chalcopyrite CuGaSe2 (space group I-42d), -1% uniaxial strain along [001]
functional: PBEsol+D3(BJ)
volume: 21 Å³/atom
experiment: unstrained CuGaSe2 (I-42d): volume 21.76 Å³/atom (293 K, diffraction)

BaSi6 (space group Cmcm)
functional: PET-OMat-S (machine-learned potential)
volume: 20 Å³/atom
experiment: volume 19.84 Å³/atom (293 K, diffraction)

Nb<sub>2</sub>W<sub>2</sub>SSe<sub>7</sub> (space group P3m1, no. 156), under 4 GPa pressure
functional: PBE+D3(BJ)
volume: 19 Å³/atom

Sr<sub>2</sub>HfSnO<sub>6</sub> (space group P4/mmm, no. 123)
functional: PBEsol
volume: 14 Å³/atom

marcasite FeS<sub>2</sub> (space group Pnnm, no. 58), +0.8% [001] uniaxial strain
functional: PBE
volume: 14 Å³/atom
experiment: unstrained FeS2 (Pnnm): volume 13.61 Å³/atom (diffraction)

Li<sub>4</sub>V<sub>3</sub>Co<sub>3</sub>O<sub>12</sub> (space group F222, no. 22)
functional: PBE+U
volume: 10 Å³/atom

SbVAs2F2 (space group P-6m2)
functional: rev-vdW-DF2
volume: 17 Å³/atom

Sn3CGe2 (space group I-4m2), +1.5% uniaxial strain along [110]
functional: PBEsol
volume: 24 Å³/atom

SiPb (space group P6<sub>3</sub>mc, no. 186), under 2 GPa pressure
functional: r2SCAN
volume: 29 Å³/atom

WTaSe<sub>2</sub>Te<sub>2</sub> (space group P-6m2, no. 187)
functional: rev-vdW-DF2
volume: 24 Å³/atom

RuNiAl<sub>4</sub> (space group I4/mmm, no. 139), -0.5% (001) biaxial strain
functional: PET-OMat-S (machine-learned potential)
volume: 16 Å³/atom

YGa2AlN4 (space group Pm)
functional: PBEsol
volume: 13 Å³/atom

SnSiC<sub>2</sub> (space group P3m1, no. 156)
functional: PET-OMat-S (machine-learned potential)
volume: 13 Å³/atom

CdHgS2 (space group R3m), +1.2% biaxial strain in the (0001) plane
functional: r2SCAN
volume: 26 Å³/atom

SnSi5C6 (space group C2), at 15 GPa
functional: r2SCAN
volume: 10 Å³/atom

Hf<sub>3</sub>Ti<sub>3</sub>AuAl<sub>2</sub> (space group Amm2, no. 38)
functional: RPBE
volume: 19 Å³/atom

Ir2Pd (space group I4/mmm), +0.8% biaxial strain in the (001) plane
functional: PBEsol
volume: 14 Å³/atom

In3TeSeS (space group Cm), pressurized to 3 GPa
functional: PBE+D3(BJ)
volume: 28 Å³/atom

pyrochlore Gd<sub>2</sub>Sn<sub>2</sub>O<sub>7</sub>, -4.5% (001) biaxial strain
functional: PET-OMat-S (machine-learned potential)
volume: 13 Å³/atom

Ag3AsO4 (space group P-43n)
functional: PBEsol
volume: 14 Å³/atom
experiment: volume 14.31 Å³/atom (diffraction)

Ta<sub>2</sub>Mo<sub>2</sub>CN<sub>3</sub> (space group P4/mmm, no. 123), under 8 GPa pressure
functional: PBE
volume: 10 Å³/atom

B2 TiPt (space group Pm-3m, no. 221)
functional: PBE
volume: 16 Å³/atom
experiment: volume 16.26 Å³/atom (diffraction)

KNaI<sub>2</sub> (space group R-3m, no. 166), +1.5% (0001) biaxial strain
functional: PET-MAD-S 1.6 (machine-learned potential)
volume: 39 Å³/atom

CdCl2-type NiCl2 (space group R-3m), -3% biaxial strain in the (0001) plane
functional: PET-OMat-S+D3(BJ) (machine-learned potential)
volume: 19 Å³/atom
experiment: unstrained NiCl2 (R-3m): volume 20.31 Å³/atom (diffraction)

ThB<sub>12</sub> (space group Fm-3m, no. 225)
functional: r2SCAN
volume: 8 Å³/atom

ilmenite-type LiNbO3 (space group R-3)
functional: AM05
volume: 11 Å³/atom
experiment: volume 11.26 Å³/atom (diffraction)

AgPb<sub>3</sub> (space group I4/mmm, no. 139), +0.75% (100) biaxial strain
functional: PET-OMat-S (machine-learned potential)
volume: 28 Å³/atom

ZrSSe (space group P3m1, no. 156), -1.2% [11-20] uniaxial strain
functional: GFN1-xTB (tight binding)
remark: doubtful: it relaxed to a cell whose proportions differ from the given one's by over 8%
volume: 23 Å³/atom

CsCl-type YRh, under 4 GPa pressure
functional: SevenNet-l3i5 (machine-learned potential)
volume: 20 Å³/atom
experiment: YRh (Pm-3m) at ambient pressure: volume 19.77 Å³/atom (diffraction)

CoNi<sub>2</sub>Cu<sub>2</sub> (space group R3m, no. 160), -0.75% (0001) biaxial strain
functional: r2SCAN
volume: 11 Å³/atom

LaTaN<sub>2</sub>O (space group Fmmm, no. 69), -2% [010] uniaxial strain
functional: r2SCAN
volume: 13 Å³/atom

Ta<sub>2</sub>Zr<sub>3</sub>CN<sub>4</sub> (space group I4/mmm, no. 139)
functional: PET-MAD-S 1.6 (machine-learned potential)
volume: 12 Å³/atom